Within DFT-LDA, Al2Cu in P-3m1, #164 is found to have a density of states within about 0.2 eV of the Fermi energy of 0.218 states/eV per atom and a mean Fermi speed of 10.67 10⁵ m/s.

Within HSE06 hybrid DFT, a sheet of As is found to have an electron affinity (EA) of 3.59 eV.

Within WC, GaAl2As3 in P3m1, #156 (+2.4% equibiaxial strain in (0001)) (remark: without LO-TO splitting) is found to have a highest-frequency Γ mode without LO–TO splitting of 363 cm⁻¹.

Within PET-OMat-S (machine-learned potential), InGaAlN3 in Cm, #8 (-1.5% equibiaxial strain in (001)) is found to have a strain energy of 5.322 meV atom⁻¹ and a half-trace of the in-plane stress tensor (compression negative) of -4.573 GPa.

Sr4MnRe2O12 in R3m, #160 was studied in PBE+U, where its length of lattice vector a equals 5.697 Å and its c equals 28.30 Å.

Within GGA-PBEsol, RbAgCl2 in P-3m1, #164 is found to have a frequency of the lowest Γ-point optical mode (negative values denote imaginary frequencies) of 54.69 cm⁻¹.

A freestanding sheet of WMoSe3Te (uniaxially strained in-plane by +0.75%, normal to a shortest lattice vector) was studied in r2SCAN meta-GGA (remark: doubtful), where its electron affinity (EA) equals 4.12 eV.

Within GFN1-xTB (tight binding), GaAlP2 in R3m, #160 (+3% equibiaxial strain in (0001)) is found to have a strain energy of 17.56 meV atom⁻¹ and a half-trace of the in-plane stress tensor (compression negative) of 4.067 GPa.

Within r2SCAN meta-GGA, Al8P3As5 in Cm (Cm order with 46% unlike pairs) (remark: doubtful) is found to have an electron effective mass m* of 0.33 m0.

CaCo2O4 in Pmmn, #59 was studied in GGA-PBE, where its cell volume per atom equals 11.0 Å3/atom.

Within GGA-PBE, In3Al4P5As2 in Cm, #8 (+1.2% shear deformation between [001] and [010]) is found to have a directionally averaged hole effective mass (harmonic mean) of 0.258 m0, a strain energy of 0.488 meV atom⁻¹ and a τ of 0.549 GPa.

Within GGA-PBE, a sheet of MoSe2 (+2.4% uniaxial strain in its plane, at right angles to a shortest lattice vector) is found to have an electron effective mass m* of 0.52 m0.

Within SevenNet-l3i5 (machine-learned potential), InScN2 in P4/mmm, #123 is found to have a formation energy from the elements of -0.79 eV atom⁻¹.

A freestanding sheet of Zr2SSe3 was studied in r2SCAN meta-GGA, where its electron affinity (EA) equals 5.17 eV.

PtCo3Ge2Si2 in Pm, #6 (under 6 GPa) was studied in PET-MAD-S 1.6 (machine-learned potential), where its cell volume per atom equals 12.6 Å3/atom.

Experimentally, unstrained SiO2 (C2221) has a volume of 15.08 Å³/atom (diffraction). Within non-SCC DFTB (tight binding), orthorhombic tridymite (SiO2) in C2221, #20 (uniaxial strain ε = -1% along [100]) is found to have a cell volume per atom of 13.7 Å3/atom.

Within r2SCAN meta-GGA, LiRhAl2 in Fm-3m (on the lattice of LiRhGa2) is found to have a bulk modulus K of 126 GPa.

Within WC, nickeline (NiAs) in P63/mmc, #194 (in the unit cell of MnAs) is found to have a density of states within about 0.2 eV of the Fermi energy of 0.562 states/eV per atom, a mean Fermi speed of 5.710 10⁵ m/s and a largest single-site spin moment (m_max) of 0.000 μ_B.

Within WC, PbCdS2 in P3m1, #156 (remark: doubtful) is found to have a directionally averaged hole effective mass (harmonic mean) of 0.712 m0.

InGaAlP3 in Imm2, #44 (+1% equibiaxial strain in (001)) was studied in r2SCAN meta-GGA, where its electron effective mass m* equals 0.38 m0.

Within PET-MAD-S 1.6 (machine-learned potential), Hg5SSe4 in R3m, #160 (uniaxial strain ε = +2% along [0001]) is found to have a strain energy of 1.903 meV atom⁻¹ and a uniaxial stress σ (positive in tension) of 1.097 GPa.

BiSH in P4/nmm, #129 was studied in LDA (VWN), where its electron effective mass m* equals 0.15 m0.

Within GGA-PBE, C54 TiSi2 in Fddd (+0.75% uniaxial strain along [100]) is found to have a longest Ti bond length in the first coordination shell of 2.783 Å and an avg. transverse strain εT of -0.107 %.

Within DFT-LDA, Al5InN6 in P4/mmm, #123 is found to have a formation energy from the elements of -1.24 eV atom⁻¹.